DFT results

PBE run on CoNiGeSi (#25), (110) surface, 4.5 Å thick finished: specific surface energy = 1.04 J/m²
LDA run on NbC (F-43m), (110) surface, 6.8 Å film finished: vacuum work function = 3.98 eV; vs experimental value: NbC (Fm-3m): work function = 3.8 eV
HSE06 run on InAlS3 (#161), Sn atom occupying an In lattice site, site fraction 1/6 finished: theoretical width of the largest electronic gap close to E_F = 1.200 eV, theoretical electronic gap between occupied and empty levels = 0.099 eV, largest single-site spin moment (m_max) = 0.256 Bohr magnetons
PBEsol run on TiCrC2 (R-3m) finished: length of lattice vector a = 2.929 angstrom, c lattice constant = 14.43 angstrom
PBEsol run on B2 NiAl (Pm-3m), (110) surface, 6.1 Å film finished: vacuum work function = 4.82 eV; vs experimental value: work function = 4.81 eV (CsCl structure (B2), (110) face, photoemission low-energy cutoff)
rVV10 run on ordered Ge0.75Si0.25O2 (#10) finished: orientationally averaged effective hole mass (harmonic average) = 1.350 m0
PET-MAD-S 1.6 (machine-learned potential) run on TiNbAlC (#164), neutral C vacancy defect (next to 6 Ti), pure-element reservoirs, 32-atom supercell finished: formation energy E_f = 3.54 eV
LAK run on Ru2GeSi (P21), (001) surface, 14.5 Å film (remark: doubtful: it includes the strain energy of another functional's geometry) finished: specific surface energy = 2.00 J/m²
PBEsol run on IrCo6 (#148), (10-11) surface, 8.3 Å thick finished: net magnetic moment μ = 1.52 μ_B/atom
PET-MAD-S 1.6 (machine-learned potential) run on TaVRu2 (P4/mmm), (110) surface, 4.1 Å film finished: specific surface energy = 2.81 J/m²
PBEsol run on ordered Ba0.75Sr0.25 (#225) finished: bulk modulus K = 10 GPa
HSE06@PBE run on MgZn2Si3N6 (#8) finished: theoretical band gap E_g = 2.48 eV
PBE run on scheelite-type PbWO4 (#88) finished: theoretical direct gap E_g,dir = 3.502 eV; vs experimental value: optical gap = 3.8 eV (Urbach fit of room-temperature absorption edge)
PBEsol run on K8Sn3SiO12 (#6) finished: avg. distance from Sn to its 5 NNs = 2.044 angstrom, avg. distance from Si to its 5 NNs = 1.789 angstrom
PBEsol run on Sr2TiRuO6 (#123), H atom occupying an O lattice site (next to 2 Ru), site fraction 1/24 finished: substitution energy E_sub = 3.20 eV
LDA run on TiNbC2 (#166), (11-20) surface, 9.3 Å thick finished: N(E) within ~0.2 eV of E_F = 0.360 states/eV per atom
MACE-MPA-0 (machine-learned potential) run on Hg3Mg3SeS5 (#157) finished: E_f = -0.77 eV atom⁻¹
PBE run on WGeSi, slab cut parallel to the (001) plane, approximately 12 Å in thickness, {101}-oriented in the parent tetragonal frame, palladium in place of the outermost germanium finished: vacuum work function = 4.51 eV
MACE-MPA-0 (machine-learned potential) run on Mg2PtAg (#123) finished: elastic constant C44 = 53.36 GPa, polycrystalline Poisson's ratio ν (Hill average) = 0.315
PBEsol run on bcc Mo finished: N(E) within ~0.2 eV of E_F = 0.622 states/eV per atom, average v_F = 8.047 10⁵ m/s
WC run on Y2O3, slab cut parallel to the (100) plane, ≈11 Å thick, O → S substitution at the outermost O sites finished: ionization potential (IP) = 5.30 eV
PET-OMat-S (machine-learned potential) run on rock-salt LiH, (110) surface, 5.6 Å thick finished: specific surface energy = 0.71 J/m²
PBEsol run on β-Si3N4, neutral native Si interstitial, supercell of 28 atoms, under nitrogen-rich conditions (remark: doubtful: it includes the strain energy of another functional's geometry) finished: formation energy E_f = 8.88 eV
r²SCAN run on wurtzite MgO (#186), (10-10) surface, 11.4 Å thick finished: ionization potential (IP) = 5.66 eV; vs experimental value: MgO (Fm-3m): ionisation energy = 6.7 eV (MIES)
PBE+D4 run on NaAuO2 (#12), (100) surface, 11.9 Å thick finished: theoretical band gap E_g = 0.87 eV
LDA run on Cu2AlBSe4 (#82) finished: mass density = 5.410 g/cm3, average nearest-neighbor distance = 2.182 angstrom, length of lattice vector a = 5.330 angstrom, c lattice constant = 10.39 angstrom, avg. distance from B to its 4 NNs = 2.068 angstrom, avg. distance from Al to its 4 NNs = 2.388 angstrom
LDA run on Mo4GaSe8 (#216) (remark: doubtful: it includes the strain energy of another functional's geometry) finished: E_f = -0.60 eV atom⁻¹
PET-MAD-S 1.6 (machine-learned potential) run on SnSiO4 (Pmn21), (100) surface, 8.9 Å film finished: specific surface energy = 1.37 J/m²
r²SCAN run on InAlAsSb (#160), neutral As vacancy defect, pure-element reservoirs, 28-atom supercell finished: formation energy E_f = 1.20 eV
PBEsol run on InBi (P4/nmm), (100) surface, 12.4 Å film finished: theoretical band gap E_g = 0.00 eV
PBEsol run on δ-TiN, (001) surface, 10.5 Å thick finished: vacuum work function = 2.95 eV; vs experimental value: TiN (Fm-3m): work function = 3.74 eV
LDA run on L11 NiCu, (10-10) surface, 3.5 Å thick finished: vacuum work function = 5.23 eV